| Compound | Symmetry | Functional | Result | observed |
|---|---|---|---|---|
| Mg3AlN3 | R3m | r2SCAN | calculated minimum direct band gap 2.57 eV | - |
| trigonal LiYZnO3 | P3m1 | HSE06 | calculated minimum direct band gap 3.96 eV; density 4.51 g/cm^3; energy above the convex hull of competing phases 77 meV atom⁻¹ | - |
| CuPS3 | C222 | HSEsol | calculated minimum direct band gap 2.46 eV; density 3.34 g/cm^3; energy above the convex hull of competing phases 32 meV atom⁻¹ | CuPS3 (P42/mnm): band gap 2.2 eV (298 K, UV-vis diffuse reflectance) |
| orthorhombic ZnInSnN3 | C222 | HSE06 | calculated minimum direct band gap 0.89 eV | - |
| orthorhombic Hf2SnO6 | Pbcn | r²SCANh | calculated minimum direct band gap 5.55 eV | - |
| InSI | P3m1 | HSE06 | calculated minimum direct band gap 0.70 eV | - |
| trigonal LiCaTiF6 | P-31c | HSE06 | calculated minimum direct band gap 3.37 eV | - |
| tetragonal Mg2RhH5 | P4/nmm | HSE06 | calculated minimum direct band gap 2.50 eV | - |
| rhombohedral lithium hexachloroniobate | R3 | HSE06 | calculated minimum direct band gap 3.34 eV | - |
| Lu2MgTiO6 | P21/c | r²SCANh | calculated minimum direct band gap 4.87 eV; density 7.91 g/cm^3; energy above the convex hull of competing phases -4 meV atom⁻¹ | - |
| rhombohedral potassium hexafluorovanadate(V) | R-3 | r²SCAN+U | calculated minimum direct band gap 3.61 eV | - |
| trigonal Na3SbTe3 | P31m | r²SCAN+rVV10 | calculated minimum direct band gap 1.62 eV | - |
| triclinic Hg3AlI4 | P-1 | r²SCAN+D4 | calculated minimum direct band gap 1.36 eV | - |
| SrSc2F8 | C2/m | HSE06 | calculated minimum direct band gap 8.19 eV | - |
| tetragonal CsLaRhH5 | P4/nmm | HSE06 | calculated minimum direct band gap 0.34 eV | - |
| RbLuCdF6 | P-6 | HSE06 | calculated minimum direct band gap 7.20 eV | - |
| orthorhombic AgBaOBr | Pmma | PBE | calculated minimum direct band gap 1.93 eV | - |
| PbHfO3 | Cmcm | HSE06 | calculated minimum direct band gap 3.89 eV | PbHfO3 (perovskite, Pbam): band gap 3.4 eV (optical measurement) |
| tetragonal KNiPS4 | I4/mcm | HSE06 | calculated minimum direct band gap 3.02 eV | - |
| monoclinic RbAuS | P21/m | HSE06 | calculated minimum direct band gap 3.11 eV | - |
| B3 beryllium monosulfide | - | HSE06 | calculated minimum direct band gap 6.81 eV; density 2.38 g/cm^3; energy above the convex hull of competing phases -1197 meV atom⁻¹ | density 2.36 g/cm³ (cubic, 298 K) |
| cubic KAcTe2 | Fm-3m | r²SCANh | calculated minimum direct band gap 1.70 eV; density 6.29 g/cm^3 | - |
| triclinic Pb2VO2F5 | P-1 | PBE | calculated minimum direct band gap 2.66 eV | - |
| InBr | Pm-3m | HSE06 | calculated minimum direct band gap 1.40 eV | InBr (Cmcm): smallest direct gap 2.33 eV (2 K, polarised reflection) |